Calculated properties

1. Co4GeBi (#187): GGA-PBE ΔEf 0.30 eV atom⁻¹
2. AlGaIn2N4 (#156): GFN1-xTB (tight binding) atomic volume 15.0 A^3/atom
3. GeSiO4 (#113), uniaxial ε_[001] = +1.5%, ε⊥ = 0: GGA-PBEsol (remark: without LO-TO splitting) maximum zone-center phonon frequency (no LO-TO splitting) 857 cm-1
4. Cr2OTeCl2 (Pmm2): GGA-PBE net spin moment 1.09 Bohr magnetons per atom
5. HfN (#194): GGA-PBE DOS within ~0.2 eV of EF 0.370 states/eV per atom
6. SnGeSSe, sheet, uniaxial strain εxx = +1%, x ∥ shortest lattice vector: GGA-PBEsol hole effective mass (harmonic mean over directions) 0.187 mₑ, strain energy 0.435 meV per atom, σ2D (uniaxial, tensile positive) 0.678 N/m
7. Cu2Li2SeTe (#99): r²SCAN density 5.508 g/cm^3, ⟨dNN⟩ 2.616 Å, cell parameter a 4.023 Å, unit-cell edge length c 6.475 Å, mean Li-site bond distance (CN = 9) 2.883 Å
8. altaite (PbTe), uniaxial strain ε = -1.2% along [001]: GGA-PBE atomic volume 35.2 A^3/atom [experimental value: unstrained PbTe (Fm-3m): volume 33.36 Å³/atom (120 K, diffraction)]
9. Ge4SSe2Te (Pm): rev-vdW-DF2 cell parameter a 4.469 Å, unit-cell parameter b 3.914 Å, unit-cell edge length c 11.04 Å, density 5.232 g/cm^3, ⟨dNN⟩ 2.559 Å, lattice angle β of the conventional cell 90.34 degrees
10. Rb (P1): GGA-PBE calculated E_gap 0.00 eV [experimental value: Rb (phase not stated): band gap 0 eV (a metal, no gap)]
11. ScInN2 (R-3m): LDA (remark: without LO-TO splitting) maximum zone-center phonon frequency (no LO-TO splitting) 596 cm-1
12. In5GaN6 (P3m1), -3% uniaxial strain along [11-20]: r²SCAN atomic volume 14.8 A^3/atom
13. Ti4Zr3N7 (#12), uniaxial strain ε = +0.8% along [001]: GGA-PBE DOS within ~0.4 eV of EF 0.401 states/eV per atom
14. RhRu9 (#187), (0001) in-plane biaxial strain of +1.2%: GGA-PBEsol calculated E_gap 0.00 eV
15. CuIn2 (Fm-3m): AM05 atomic volume 20.6 A^3/atom
16. In3SbP2 (#119), (110) in-plane biaxial strain of -1.5%: PET-OMat-S (machine-learned potential) atomic volume 29.2 A^3/atom
17. ZrPb2GeO6 (#38), ordered, space group Amm2, 50% unlike pairs: GGA-PBEsol (remark: doubtful: it includes the strain energy of another functional's geometry) total energy with respect to the Pmm2-ordered phase 12.37 meV per atom
18. ZrNi (P4/nmm), at 7.5 GPa: GGA-PBEsol cell parameter a 3.200 Å, unit-cell edge length c 5.928 Å, density 8.204 g/cm^3, ⟨dNN⟩ 2.608 Å, minimum nearest-neighbour distance for Ni 2.608 Å
19. Fe4TaHf (#186): GGA-PBE DOS within ~0.4 eV of EF 1.090 states/eV per atom, spin polarization near the Fermi level -9.62 %, maximum spin magnetic moment on a single atom 1.688 Bohr magnetons
20. ZnCdGe2O6 (#146): GGA-PBEsol stiffness matrix element C33 201.6 GPa, stiffness matrix element C44 25.39 GPa, Voigt-Reuss-Hill Poisson ratio ν_VRH 0.351, isotropic aggregate VP 5.876 km s⁻¹, polycrystalline shear wave velocity 2.813 km s⁻¹, elastic-constant Debye temperature TD 427.7 K
21. pyrite-type Bi2Pt (#205): PET-MAD-S 1.6 (machine-learned potential) relative energy E_rel (reference: P31m structure) -55.79 meV per atom
22. scrutinyite-type SnO2: r²SCAN (remark: doubtful) hole effective mass (harmonic mean over directions) 2.238 mₑ
23. AuGaO2 (P3m1), on the lattice of AgGaO2: r²SCAN Fermi velocity averaged over the Fermi surface 1.375 10⁵ m/s
24. Ga2In2P3As (#160): r²SCAN cell parameter a 4.046 Å, unit-cell edge length c 39.91 Å, density 4.727 g/cm^3, ⟨dNN⟩ 2.439 Å, shortest In nearest-neighbour distance 2.512 Å, longest center-to-vertex distance in the In coordination polyhedron 2.617 Å